Simulation summary

* tetragonal Pt$_{4}$AuCu (P4/mmm, tetragonal), (101) face, t$_{film}$ = 10.7 Å: GGA-PBEsol surface formation energy 1.86 J m-2
* hexagonal V$_{2}$RhC (P6$_{3}$/mmc, hexagonal), neutral rhodium vacancy ($\mathrm{Vac_{Rh}}$), cell size N$_{atoms}$ = 32: HSE DOS near E$_{F}$ (about ±0.4 eV) 0.535 states/eV per atom
* InAl2N2As (Cm): optB88-vdW DOS near E$_{F}$ (about ±0.4 eV) 0.057 states/eV per atom
* triclinic SrCaIrAuIn$_{4}$ (P1, triclinic): r²SCAN DOS near E$_{F}$ (about ±0.4 eV) 0.431 states/eV per atom, enthalpy of mixing ΔH$_{mix}$ from the Amm2 end members Sr$_{2}$IrAuIn$_{4}$ and Ca$_{2}$IrAuIn$_{4}$ 4.824 meV per atom
* orthorhombic Ag$_{3}$Zn$_{6}$GaB$_{2}$O$_{12}$ (I222, orthorhombic): MACE-MPA-0 (machine-learned potential) shear modulus (VRH average) 42.52 GPa, Young's modulus (Voigt–Reuss–Hill average) 115.2 GPa, highest Γ-point phonon frequency of the simulation cell 823.7 cm^-1, enthalpy of mixing ΔH$_{mix}$ from the I-42m end members AgZn$_{2}$BO$_{4}$ and AgZn$_{2}$GaO$_{4}$ 8.786 meV per atom, ν (Hill average) 0.355, longitudinal wave speed c$_{L}$ in a polycrystal 5.636 km s⁻¹
* tetragonal LaYGa$_{2}$ (P4/mmm, tetragonal), cadmium dopant on a gallium site ($\mathrm{Cd_{Ga}}$), substitution level 1/16: HSE DOS near E$_{F}$ (about ±0.4 eV) 0.423 states/eV per atom
* (11-20) KLi2LuSb2 surface (#164), 4.6 Å film: HSEsol electron affinity χ 2.51 eV
* Mn3Fe3PtCo (P4mm): PBEsol+DMFT calculated E$_{g}$ 0.00 eV
* triclinic Ta$_{3}$Nb$_{2}$TiC$_{6}$ (P1, triclinic), neutral carbon vacancy ($\mathrm{V_{C}}$) (site 1 of 6), cell size N$_{atoms}$ = 24: HISS DOS near E$_{F}$ (about ±0.4 eV) 0.250 states/eV per atom
* orthorhombic V$_{13}$Cr$_{3}$ (Amm2, orthorhombic), neutral vanadium vacancy ($\mathrm{Vac_{V}}$) (site 5 of 7), cell size N$_{atoms}$ = 32: r2SCAN+rVV10 DOS near E$_{F}$ (about ±0.4 eV) 1.275 states/eV per atom
* orthorhombic BeCdSe$_{2}$ (Pna2$_{1}$, orthorhombic): MACE-MPA-0+D3(BJ) (machine-learned potential) cell volume per atom 22.0 Å3/atom
* tetragonal BaLaTe$_{2}$ (P4/mmm, tetragonal), selenium dopant on a tellurium site ($\mathrm{Se_{Te}}$) (next to 4 Ba and 2 La), substitution level 1/16: r²SCAN DOS near E$_{F}$ (about ±0.4 eV) 0.546 states/eV per atom
* trigonal Ti$_{2}$AgCu$_{3}$ (P3m1, trigonal), (11-20) face, t$_{film}$ = 4.0 Å: HSE calculated E$_{g}$ 0.00 eV
* PdN$_{2}$O$_{6}$, neutral oxygen vacancy ($\mathrm{V_{O}}$) (site 1 of 3) in a sheet, supercell size: 36 atoms, reference: pure elements: SCAN (remark: doubtful: it includes the strain energy of another functional's geometry) formation energy 0.70 eV
* Zn3In, (001) film, about 8 Å thick, with Pb for the outermost In: HSE12s work function 4.20 eV
* trigonal Ti$_{3}$WAl$_{2}$C$_{2}$ (P3m1, trigonal), neutral carbon vacancy ($\mathrm{V_{C}}$) (next to 6 Ti), supercell size: 32 atoms, reference: pure elements: GGA-PBEsol formation energy 3.01 eV
* Nb2TeSeS2 (Pm): HSE06+D3(BJ) (remark: doubtful: it includes the strain energy of another functional's geometry) enthalpy of mixing ΔH$_{mix}$ from the R3m end members NbSeS and NbTeS -7.850 meV per atom
* monoclinic La$_{6}$NO$_{5}$ (C2/m, monoclinic), (010) face, t$_{film}$ = 16.3 Å: r2SCAN+rVV10 surface formation energy 1.49 J m-2
* rhombohedral InAl$_{2}$B$_{2}$As$_{5}$ (R3m, rhombohedral), (11-20) face, t$_{film}$ = 7.6 Å: r²SCAN electron affinity χ 4.25 eV
* tetragonal Nb$_{2}$WSi$_{2}$ (P4/mbm, tetragonal), (100) face, t$_{film}$ = 13.1 Å: GGA-PBEsol calculated E$_{g}$ 0.00 eV
* full-Heusler MnCo$_{2}$Si, arsenic dopant on a manganese site ($\mathrm{As_{Mn}}$), substitution level 1/8: r²SCAN ΔE$_{sub}$ 1.72 eV
* trigonal LaScNi$_{2}$Ga$_{2}$ (P-3m1, trigonal), (10-10) face, t$_{film}$ = 14.7 Å: r²SCAN (remark: doubtful: the cells may differ in a second way, such as a distortion that only some of them made, so their differences needn't come from the stated change) DOS near E$_{F}$ (about ±0.2 eV) 0.689 states/eV per atom
* monoclinic Ti$_{3}$RhCo$_{4}$Ir$_{4}$ (P2/m, monoclinic): GGA-PBEsol (remark: doubtful: two programs disagree under PBEsol) DOS near E$_{F}$ (about ±0.4 eV) 1.031 states/eV per atom, spin polarization P close to the Fermi level -1.93 %, largest local magnetic moment (spin contribution) 0.168 μB
* cubic NaTi$_{2}$O$_{4}$ (Fd-3m, cubic), neutral nitrogen interstitial defect ($\mathrm{N_{i}}$), cell size N$_{atoms}$ = 28: BEEF-vdW DOS near E$_{F}$ (about ±0.4 eV) 0.346 states/eV per atom
* monoclinic Sc$_{2}$RuIrZn$_{2}$ (Pm, monoclinic): r²SCAN cell volume per atom 15.9 Å3/atom
* monoclinic NbMo$_{2}$Se$_{6}$ (Cm, monoclinic): rVV10 cell volume per atom 21.6 Å3/atom
* U2Ir2Sn (P4/mbm): rVV10 magnetic moment per atom 0.54 μB per atom
* tetragonal DyCuAs$_{2}$ (P4/nmm, tetragonal): GGA-PBEsol lattice parameter a 3.862 angstrom, c 9.684 angstrom, theoretical density 8.644 g cm⁻³, average nearest-neighbor distance 2.645 angstrom, shortest interatomic distance d$_{min}$ 2.470 angstrom [lab value: a = 3.884, c = 9.847 Å (295 K, diffraction)]
* tetragonal Ti$_{3}$Ir$_{4}$In (P4/mmm, tetragonal), neutral indium vacancy ($\mathrm{V_{In}}$), supercell size: 32 atoms, reference: pure elements: GGA-PBEsol formation energy 1.96 eV
* Ba3Pd4Au4 (I-42m), neutral H interstitial, 33-atom cell, from the pure elements: r2SCAN+SOC (remark: doubtful: it includes the strain energy of another functional's geometry) formation energy -0.05 eV
* L12 NbRu$_{3}$, lutetium dopant on a niobium site ($\mathrm{Lu_{Nb}}$), substitution level 1/8: MS1 (remark: doubtful: it includes the strain energy of another functional's geometry) ΔE$_{sub}$ 1.19 eV
* orthorhombic Mn$_{3}$Ga$_{2}$Al (Cmmm, orthorhombic), (100) face, t$_{film}$ = 5.7 Å: HSE (remark: doubtful: it includes the strain energy of another functional's geometry) surface formation energy 0.85 J m-2